1. Pt4 S7 Te1 in No. 160: DFT (PBEsol) formation energy -0.41 eV per atom
2. YScV2O8 in I-4: r2SCAN+D3(BJ)-ATM formation energy -3.21 eV per atom
3. Ga1 Ge1 in No. 36: hybrid DFT (HSE06) (remark: doubtful: it includes the strain energy of another functional's geometry) formation energy 0.07 eV per atom
4. Al1 Bi2 Ga2 P1 in No. 44: PBEsol+D3(BJ) (remark: doubtful: it includes the strain energy of another functional's geometry) formation energy 0.04 eV per atom
5. Pd1 Pt5 Ta4 in No. 38: vdW-DF2 formation energy -0.53 eV per atom
6. Al2S3 in Cc: DFT (PBEsol) formation energy -1.06 eV per atom; vs experimental value: Al2S3 (P61): formation enthalpy -724 kJ/mol (single crystal, 298 K)
7. Rb1 S1 Tl1 in No. 156: RPA@r2SCAN formation energy -0.86 eV per atom
8. Cu1 Sb1 Sn1 Te1 in No. 160: vdW-DF-cx (remark: doubtful: it includes the strain energy of another functional's geometry) formation energy -0.01 eV per atom
9. Al2 Ba1 Pt1 Zn1 in No. 107: DFT (PBEsol) formation energy -0.56 eV per atom
10. Hf2 N1 Zr1 in No. 71: PET-OMat-S (machine-learned potential) formation energy -0.92 eV per atom
11. S2 Si1 Sn1 Te2 in No. 4: r2SCAN+rVV10 formation energy -0.36 eV per atom
12. Cu1 Pt1 Zr6 in No. 200: r2SCAN+SOC formation energy -0.30 eV per atom
13. cobalt aluminide in No. 198: rVV10 (remark: doubtful: it includes the strain energy of another functional's geometry) formation energy -0.43 eV per atom; vs experimental value: CoAl (CsCl type, Pm-3m): formation enthalpy -26.4 kcal/mol
14. La6 Mo1 Se12 in No. 148: DFT (r2SCAN) formation energy -1.81 eV per atom
15. Se8 Sn1 Ta2 W1 in No. 156: DFT (LDA) (remark: doubtful: it includes the strain energy of another functional's geometry) formation energy -0.52 eV per atom
16. Cr4 Nb1 Sc1 in No. 216: hybrid DFT (HSE06) formation energy 0.76 eV per atom
17. Au5 Sc1 in No. 123: DFT (r2SCAN) formation energy -0.42 eV per atom
18. As4 Ge1 Mg2 Si1 in No. 82: DFT (PBEsol) formation energy -0.26 eV per atom
19. Ac2 Cd1 O4 in No. 139: SCAN (remark: doubtful: it includes the strain energy of another functional's geometry) formation energy -2.78 eV per atom
20. Cd1 K2 S1 Te2 Zn1 in No. 8: TM (remark: doubtful: it includes the strain energy of another functional's geometry) formation energy -0.80 eV per atom
21. Rh1 V1 in No. 51: SevenNet-l3i5 (machine-learned potential) formation energy -0.39 eV per atom
22. Cd1 Cu1 In1 Mg1 Se4 in No. 8: DFT (r2SCAN) formation energy -0.81 eV per atom
23. Ge1 Ir1 in No. 194: PET-OMAD-S (machine-learned potential) formation energy -0.28 eV per atom; vs experimental value: Ge1 Ir1 (Pnma): formation enthalpy -66.2 kJ/mol, or -0.343 eV per atom (by direct synthesis calorimetry)
24. Al2 Cu1 Ta1 in No. 123: MS1 formation energy -0.27 eV per atom